Formula & Symmetry & Case & measured & Method & Remark & Result \\
\hline
LiCaMnF6 & Cc, #9 & - & - & PBE+U & - & formation energy -3.38 eV atom⁻¹ \\
RbLuSe2 & R-3m, #166 & - & - & HSE06@PBE & - & calculated E_g 2.91 eV \\
CuNi2O3 & C2/m, #12 & -1.6% uniaxial strain along [001] & - & SevenNet-l3i5 (machine-learned potential) & - & atomic volume 9.4 Å³ per atom \\
KNaMn4O8 & Pmmn, #59 & - & - & PBE+U & - & largest local magnetic moment (spin contribution) 3.880 Bohr magnetons \\
NaCuO & I4/mmm, #139 & - & - & DFT (PBEsol) & - & calculated lowest direct band-gap energy E_dir 1.431 eV \\
fcc zirconium & - & - & Zr (P63/mmc): density = 6570 kg/m³, or 6.57 g/cm³ (300 K) & r2SCAN meta-GGA & - & density ρ 6.494 g/cm^3; nearest-neighbor distance averaged over all atoms 3.207 angstrom; unit cell dimension a 4.536 angstrom; minimum nearest-neighbour distance for Zr 3.207 angstrom \\
TaWCN & P-6, #174 & - & - & r2SCAN meta-GGA & - & DOS within ~0.4 eV of E_F 0.144 states/eV per atom \\
In5GaN5Sb & P3m1, #156 & - & - & DFT (PBEsol) & without LO-TO splitting & highest Γ-point phonon frequency 650 cm^-1 \\
CdHgS2 & P3m1, #156 & - & - & PW91 & - & polycrystalline shear modulus in the Voigt-Reuss-Hill approximation 16.68 GPa; aggregate Young's modulus Y (VRH) 46.03 GPa; elastic stiffness c11 90.10 GPa; elastic stiffness c12 57.84 GPa; elastic stiffness c13 46.69 GPa \\
cubic lead titanate & Pm-3m, #221 & - & - & GW (G0W0@PBE) & - & calculated lowest direct band-gap energy E_dir 2.839 eV \\
Na3B2Ta2NbO12 & Amm2 & - & - & DFT (PBEsol) & - & atomic volume 12.7 Å³ per atom \\
V6GeSi & Pm-3 & -2.4% uniaxial strain along [001] & - & DFT (PBE) & - & density ρ 6.431 g/cm^3; nearest-neighbor distance averaged over all atoms 2.377 angstrom; minimum first-shell coordination distance d_min of Si 2.595 angstrom; longest Si–neighbour distance in the first coordination sphere 2.642 angstrom; average transverse strain 0.786 % \\
Cu2ScGaO4 & P-3m1, #164 & - & - & PW91 & doubtful & hole effective mass (harmonic mean over directions) 1.466 m₀ \\
Pb3ZrSn2O9 & P4mm, #99 & - & - & HSE06 hybrid DFT & - & calculated lowest direct band-gap energy E_dir 3.870 eV \\
Co3NiSi8 & Cmmm, #65 & +1% uniaxial strain along [010] & - & DFT-LDA & - & DOS within ~0.4 eV of E_F 0.264 states/eV per atom \\
D019 V3Sn & P63/mmc & - & V3Sn (cubic, Pm-3n): formation enthalpy = -66.9 kJ/mol (298 K) & r2SCAN meta-GGA & - & formation energy -0.06 eV atom⁻¹ \\
Hg2Zn4Se3Te3 & P3m1, #156 & - & - & SevenNet-l3i5 (machine-learned potential) & - & formation energy -0.42 eV atom⁻¹ \\
InAlSb2 & F-43m, #216 & - & - & DFT (PBE) & - & calculated lowest direct band-gap energy E_dir 0.528 eV \\
Sr2H2ClBr & P4mm, #99 & - & - & DFT (PBEsol) & - & formation energy -1.57 eV atom⁻¹ \\
NaCl-type tin selenide & - & - & volume = 27.27 Å³/atom (diffraction) & DFT (PBEsol) & - & atomic volume 26.4 Å³ per atom \\
orthorhombic copper germanium selenide & - & - & - & MS2 & - & DOS within ~0.2 eV of E_F 0.131 states/eV per atom \\
GeSi3O8 & C2, #5 & at 16 GPa & - & SevenNet-l3i5 (machine-learned potential) & - & min. optical phonon freq. at Γ (imag. as negative) 79.50 cm^-1 \\
Mo2Se3Te & P3m1, #156 & -1.5% biaxial strain in the (0001) plane & - & MACE-MPA-0+D3(BJ) (machine-learned potential) & - & atomic volume 20.9 Å³ per atom \\
NbMoN2 & P3m1 & - & - & PET-OMat-S (machine-learned potential) & - & min. optical phonon freq. at Γ (imag. as negative) 81.55 cm^-1 \\